[r²SCAN+rVV10] B1 Na3 P2 (space group P2_1/c): theoretical band gap = 2.26 eV
[DFT-r2SCAN] alpha-LiFeO2-type LiInO2: D_calc = 5.86 g/cm³, formation energy with respect to competing phases = -42 meV/atom, energy of cohesion = 4.36 eV atom⁻¹
[DFT-HSE06] ordered Sn0.5Si0.5O2 (space group Cmcm): theoretical direct band gap = 4.00 eV, D_calc = 4.94 g/cm³
[phonons alone in r²SCAN, at 300 K] Al5 Co1 Sc1 (space group P4/mmm): electron MFP at 300 K from r²SCAN = 16.2 nm
[r²SCAN+rVV10] layered Cs3Sb2I9: conduction-band density of states effective mass = 0.33 m_e, smallest principal value of the conduction-band effective mass tensor = 0.27 m_e, maximum directional electron effective mass = 0.33 m_e, energy separation to the next conduction band at the CBM = 0.93 eV, hole density-of-states effective mass = 2.46 m_e, smallest principal effective mass of holes = 0.45 m_e
[DFT-r2SCAN] Ce1 Li1 P2 Rh2 (space group P-3m1): largest atom-resolved magnetic moment = 0.71 μ_B, μ_0M_s = 0.00 T, abs(P(EF)) = 0.0 %, energetic preference for ferromagnetism over the lowest-lying alternative ordering = -7 meV per magnetic atom
[DFT-r2SCAN] Be2 H3 Th1 (space group P-3m1): D_calc = 7.12 g/cm³, energy of cohesion = 3.58 eV atom⁻¹, electronic density of states at the Fermi level N(EF) = 0.29 per eV per atom
[DFT-r2SCAN] V3MoP4 (space group P63/mmc): average volume per atom = 14.1 Å³ per atom
[DFT-r2SCAN] Sr2Rh3Ir (space group R-3m): average volume per atom = 19.0 Å³ per atom
[DFT-r2SCAN] mattagamite (CoTe2): D_calc = 7.77 g/cm³, energy of cohesion = 3.26 eV atom⁻¹, electronic density of states at the Fermi level N(EF) = 0.25 per eV per atom [observed: density 8 g/cm³ (marcasite, from X-ray cell), cohesive energy 3.1 eV per atom (marcasite, atomization enthalpy at 298 K, emf cell)]
[DFT-r2SCAN] Cd1 Sb1 Y1 (space group P4/nmm): average volume per atom = 27.4 Å³ per atom
[DFT-r2SCAN] B5 Eu2 Os3 (space group C2): average volume per atom = 14.3 Å³ per atom [observed: volume 14.34 Å³/atom (diffraction)]
[r²SCAN+rVV10] Li2 O4 S1 (space group P6_3/m): magnetization M = 0.00 Bohr magnetons per atom
[an independent-particle absorption spectrum (r²SCAN+rVV10, shifted to HSE06's gap)] As1 Cs1 O2 (space group Cc), gap: HSE06, wavelength: 589, thickness: 500: Abbe's number = 27.4
[DFT-r2SCAN] Ag1 F3 Pb1 (space group R3c): clamped-ion dielectric permittivity ε(∞) = 3.62, minimum optical phonon frequency at q = 0 = 69 cm⁻¹, top of the phonon spectrum at Γ with the LO–TO correction applied = 347 cm⁻¹, mean polar phonon frequency = 150 cm⁻¹
[r²SCAN+rVV10] K2 O1 (space group Pnma): average volume per atom = 19.2 Å³ per atom [observed: K2 O1 (Fm-3m): volume 22.22 Å³/atom (diffraction)]
[DFT-r2SCAN] Ge1 P2 Pb1 Se6 (space group P2_1): piezoelectric coefficient e33 along the direction of its maximum = 0.75 C/m2, largest transverse piezoelectric stress coefficient e31,f of a film clamped in plane = 0.52 C/m2, max. harvester FoM e31,f²/ε = 1.1 GPa
[DFT-r2SCAN] Cd1 Li2 Pt1 (space group F-43m): average volume per atom = 15.8 Å³ per atom
[DFT-r2SCAN] Ag1 Au2 Li1 (space group P4/mmm): bandwidth of hyperbolic dispersion = 0.00 eV, C* = 20, lightness L* = 89, colour coordinate a* = 3, CIE 1976 colour parameter b* = 20, minimum principal-axis plasma energy ħω_p,min = 6.96 eV
[r²SCAN with spin-orbit coupling] LiGe2As3 (space group Cc): valley splitting at the valence band maximum (r2SCAN) = 0.000 meV
[DD-r²SCANH with spin-orbit coupling] elpasolite Cs2NaYF6 (space group Fm-3m): theoretical band gap = 12.39 eV
[r²SCAN+rVV10] Cu4 I1 Te4 (space group Immm): formation energy from the elements = -0.07 eV atom⁻¹
[HSE06+D3] S2 W1 (space group R3m): theoretical band gap = 1.33 eV [observed: optical gap 2.07 eV (3R)]
[DFT-HSE06] Cl5 Cs2 In1 Zn1 (space group I4/mcm): theoretical direct band gap = 4.64 eV